AgInSiTe$_4$ [Pc] by r²SCAN+rVV10 => crystallographic density D$_x$ 5.70 g/cm^3, energy relative to competing phases 5 meV/atom, E$_{coh}$ 3.18 eV/atom
VMo2P3 [P-62m] by r²SCAN => r2SCAN electron-phonon resistivity at 300 K in the lowest-resistivity direction 15.94 μΩ·cm, r2SCAN electrical resistivity anisotropy ratio (max/min) 1.6, electrical resistivity due to phonon scattering at 77 K, calculated with Ziman's formula and the r2SCAN functional 1.73 μΩ·cm, temperature coefficient of the phonon-limited resistivity at 300 K 0.42 % per K, τ$_{Drude}$ (300 K, r2SCAN) 13.4 fs, intraband plasma energy at the r2SCAN level 4.15 eV
K$_2$TeOF$_4$ [Cmcm] by r²SCAN => total magnetic moment per atom 0.00 Bohr magnetons per atom
Li$_2$Ni$_2$TiO$_5$ [C2/m] by harmonic phonons (r²SCAN+U, with PBEsol+U's Born charges) => lowest ω$_{opt}$(Γ) (r2SCAN+U, < 0 if imaginary) 101 cm^-1, highest zone-centre mode frequency from r²SCAN+U, neglecting LO–TO splitting 735 cm^-1, r2SCAN+U frequency of the lowest cell-doubling zone-boundary phonon (imaginary modes listed as negative) 55 cm^-1, r2SCAN+U most negative phonon frequency (0 if no imaginary modes) 0 cm^-1, maximum phonon frequency ω$_{max}$ calculated with r²SCAN+U 759 cm^-1, average phonon frequency (r2SCAN+U) 365 cm^-1
LaCuPO [P4/nmm] by r²SCAN => signed spin polarisation of the current (majority +, minority −) 0.0 %, lowest Drude plasma frequency in any crystal direction 0.65 eV, maximum plasma frequency over all directions 4.15 eV, ρλ figure of merit 20.0 10⁻¹⁶ Ω m², product of bulk resistivity and mean free path along the most favourable axis 13.6 10⁻¹⁶ Ω m², ρλ figure of merit along the least favorable axis 420.3 10⁻¹⁶ Ω m²
NaBa(CO$_3$)F [P-6m2] by HSE06 => calculated band gap E$_g$ 5.38 eV
Rb$_2$NaAu$_3$Sb$_2$ [R-3m] by r²SCAN, of the electrons alone, at long wavelengths => birefringence Δn 0.224, refractive index (RI) 3.092
CaNiCu4 [P-6m2] by r²SCAN => heat of formation -0.12 eV/atom
Li6BaZn2 [P-3m1] by PBEsol => total magnetic moment per atom 0.00 Bohr magnetons per atom
lithium thioindate (LiInS$_2$) [P-4m2] by HSE06+D3 => calculated band gap E$_g$ 3.09 eV; vs experiment: LiInS2 (orthorhombic wurtzite-type (beta-NaFeO2 type), Pna21): band gap 3.57 eV (single crystal, 300 K, optical absorption edge)
TlPbBiF6 [P3m1] by r²SCAN+rVV10 => crystallographic density D$_x$ 7.56 g/cm^3, energy relative to competing phases 63 meV/atom, E$_{coh}$ 3.91 eV/atom
KIr$_2$As$_2$ [I4/mmm] by phonons alone in r²SCAN, at 300 K => mean free path of conduction electrons at 300 K with the r2SCAN meta-GGA 9.3 nm